DFT results

InAlSb2 in P63mc (on the lattice of GaAlSb2) was studied in r2SCAN+D3(BJ), where its mean distance to the nearest neighbour equals 2.653 Å and its mean distance from the In site to its 3 nearest neighbours equals 2.776 Å. Within SevenNet-l3i5 (machine-learned potential), V2MoC2 in Cmc2_1 is found to have a volume of 10 Å³ per atom. Within DFT-LDA, ZrV2N in P4/nmm (remark: doubtful: it includes the strain energy of another functional's geometry) is found to have a formation energy of -1.1 eV per atom. Within r2SCAN+D3(BJ), C5H4P2O3Se2 in P-1 (at 2 GPa) is found to have a hole mass (harmonic mean over directions) of 1.611 m_e. B2 IrGa was studied in MS0, where its formation energy equals -0.4 eV per atom. When it is measured, the formation enthalpy is -86.6 kJ/mol, or -0.4488 eV/atom (298 K, direct synthesis calorimetry). Within hybrid DFT (HSE06), Hf2S2SeTe in P2_1/m (same cell size and shape as Pt2S2SeTe) is found to have a theoretical band gap of 0.0 eV. NdRu2AsP in I4mm (same cell size and shape as LaRu2AsP) was studied in LDA+U+SOC, where its magnetic moment equals 0.6 μB per atom. LaNiO2 in P4/mmm (at 15 GPa) was studied in MACE-MPA-0 (machine-learned potential), where its volume equals 12 Å³ per atom.